{"formula": "InTe₂", "sg": "No. 194", "xc": "LDA", "remark": "doubtful: it includes the strain energy of another functional's geometry", "formation energy [eV per atom]": 0.0}
{"formula": "C₁₃H₁₂Cl₂N₂OZn", "sg": "No. 2", "xc": "r²SCAN+D3(BJ)", "remark": "doubtful: the cell isn't fully relaxed", "volume [Å³ per atom]": 11, "measured": "volume 11.85 Å³/atom (293 K, diffraction)"}
{"formula": "PbGe₂SeTe₂", "sg": "No. 71", "xc": "r2SCAN", "density [g/cm³]": 6.875, "mean distance to the nearest neighbour [Å]": 2.952, "lattice constant a [Å]": 4.263, "lattice constant b [Å]": 6.038, "lattice constant c [Å]": 12.89, "mean distance from the Pb site to its 6 nearest neighbours [Å]": 3.141}
{"formula": "Ba₂Ca₂SbBiS", "sg": "No. 107", "xc": "rSCAN", "calculated band gap [eV]": 0.8}